Simulation summary

1. rammelsbergite (NiAs2) (space group Pnnm): LDA+SOC mean density of states in a window of roughly ±0.2 eV centred on E$_{F}$ 0.396 states/eV per atom
2. cubic TaKO$_{3}$, biaxially strained by -3% in the (001) plane, cell otherwise fixed: DFT-PBEsol (remark: doubtful) lowest zone-center optical phonon frequency (negative if imaginary) -137.4 cm⁻¹
3. Ir$_{2}$AgNi (space group #99): SevenNet-0 (machine-learned potential) cell volume per atom 14.3 A^3/atom
4. MgNiTi2O6 (space group R3): DFT-PBEsol (remark: doubtful) hole conductivity effective mass (directional harmonic mean) 4.798 m0
5. kappa-NiW$_{4}$Hf$_{9}$: DFT-PBE lattice parameter a 8.695 Å, lattice parameter c 8.482 Å
6. SnGeSb2TeSe4 (space group Cm): DFT (r2SCAN) lattice parameter a 13.26 Å, lattice parameter b 5.927 Å, lattice parameter c 9.262 Å, density ρ 5.582 g/cc, average nearest-neighbor distance 2.683 Å, lattice parameter β (conventional cell) 134.1 °
7. Al$_{2}$AsBi (space group #156), lattice fixed to that of Al$_{2}$AsSb: DFT (r2SCAN) G$_{Hill}$ 32.92 GPa, Young's modulus (Voigt–Reuss–Hill average) 85.04 GPa, second-order elastic constant C$_{11}$ 116.6 GPa, second-order elastic constant C$_{12}$ 48.63 GPa, second-order elastic constant C$_{13}$ 35.44 GPa
8. Co$_{3}$PtGe$_{2}$Si$_{2}$ (space group #6), at 3 gigapascals: DFT (r2SCAN) cell volume per atom 12.8 A^3/atom
9. TaGe$_{2}$Sb (space group #156): r2SCAN+D3(BJ) density ρ 7.639 g/cc, average nearest-neighbor distance 2.658 Å, lattice parameter a 4.054 Å, lattice parameter c 20.53 Å, mean radius of the first coordination shell around the tantalum site 2.728 Å
10. SnSi$_{3}$CGe$_{3}$ (space group #8): revTPSS (remark: doubtful: it includes the strain energy of another functional's geometry) ΔH$_{f}$ 0.22 eV atom⁻¹
11. Pb$_{2}$SrBaO$_{6}$ (space group #123): DFT (r2SCAN) (remark: doubtful: it includes the strain energy of another functional's geometry) ΔH$_{f}$ -1.89 eV atom⁻¹
12. Ga$_{6}$O (space group #166): MACE-MPA-0 (machine-learned potential) G$_{Hill}$ 21.11 GPa, Young's modulus (Voigt–Reuss–Hill average) 54.07 GPa, second-order elastic constant C$_{11}$ 82.53 GPa, second-order elastic constant C$_{12}$ 32.65 GPa, second-order elastic constant C$_{13}$ 22.09 GPa, second-order elastic constant C$_{33}$ 58.93 GPa
13. Se (space group P3121), +1.5% uniaxial strain along [0001]: PBE+D3(BJ) m$_{e}$* 0.08 m0
14. RbRe2O6 (space group Fd-3m): PET-OMat-S (machine-learned potential) B$_{0}$ 122 GPa
15. B2 YZn (space group Pm-3m): DFT (LDA) mean density of states in a window of roughly ±0.2 eV centred on E$_{F}$ 1.168 states/eV per atom, mean Fermi speed 2.868 10⁵ m/s
16. Pd$_{6}$Ge$_{2}$Si (space group #174), +1.5% equibiaxial strain in (0001): DFT (r2SCAN) cell volume per atom 14.9 A^3/atom
17. VBiTe$_{3}$, ultrathin sheet, lattice fixed to that of BiSbTe$_{3}$: DFT-PBE net magnetization 0.40 μ_B/atom
18. cubic PbCsCl$_{3}$, -1.6% equibiaxial strain in (001): SevenNet-0 (machine-learned potential) strain energy per atom 3.315 meV per atom, mean in-plane normal stress in the tension-positive convention -0.894 GPa
19. TlCoEu (space group #62): PBE+U lattice parameter a 7.571 Å, lattice parameter b 4.432 Å, lattice parameter c 8.441 Å
20. zinc-blende InSb (space group F-43m), +3% biaxial strain in the (001) plane, other dimensions held: DFT-PBE (remark: without LO-TO splitting) highest phonon wavenumber at q = 0 (without LO–TO splitting) 153 cm⁻¹ [experiment: unstrained InSb (F-43m): highest zone-centre phonon = 184.8 cm⁻¹]
21. rhodochrosite (MnCO3), (0001) in-plane biaxial strain of -1%: DFT-PBE lattice parameter a 4.757 Å, lattice parameter c 15.94 Å, density ρ 3.666 g/cc, average nearest-neighbor distance 1.478 Å, shortest bond length from C to its first coordination sphere 1.299 Å, longest C bond length in the first coordination shell 1.299 Å [experiment: unstrained MnCO3 (calcite structure, R-3c): a = 4.776, c = 15.69 Å (powder, 300 K, energy-dispersive XRD); unstrained MnCO3 (hexagonal, R-3c): density = 3.7 g/cm³ (298 K)]
22. Ni$_{7}$Fe (space group #65), [001] axis strained uniaxially by -1.2%: EAM (force field) cell volume per atom 10.9 A^3/atom
23. Al$_{4}$InSc$_{3}$N$_{8}$ (space group #166): DFT-PBE ΔH$_{f}$ -1.19 eV atom⁻¹
24. HfSSe (space group #156), ordered, space group P3m1, 50% unlike pairs: PET-MAD-S 1.6+D3(BJ) (machine-learned potential) E$_{rel}$ (reference: P3m1 ordering, 25% unlike pairs) -0.225 meV per atom
25. MnPS$_{3}$ (space group #12), +2% equibiaxial strain in (001): rev-vdW-DF2 longest P bond length in the first coordination shell 2.202 Å, strain component in the direction normal to (001) -0.815 %
26. Nb$_{2}$CN (space group #12): DFT-PBEsol theoretical energy band gap 0.00 eV
27. Ge3Si3N8 (space group P-6), +0.75% biaxial strain in the (0001) plane: HSE06@PBE theoretical minimum direct energy gap 4.328 eV
28. O3-RhNaO$_{2}$, biaxially strained by +3% in the (0001) plane, cell otherwise fixed: HSE06@PBE theoretical energy band gap 2.72 eV [experiment: unstrained RhNaO2 (R-3m): band gap = 1.8 eV (298 K, UV-vis diffuse reflectance)]
29. CdAg (space group Pm-3m): AM05 cell volume per atom 18.2 A^3/atom [experiment: volume = 18.46 Å³/atom (diffraction)]
30. VNb$_{3}$TaN$_{5}$ (space group #160), at 6 gigapascals: optB88-vdW theoretical energy band gap 0.00 eV
31. SnSi$_{3}$O$_{8}$ (space group #156): DFT (LDA) hole conductivity effective mass (directional harmonic mean) 1.858 m0
32. SnZnN$_{2}$ (space group #156): LAK theoretical energy band gap 0.00 eV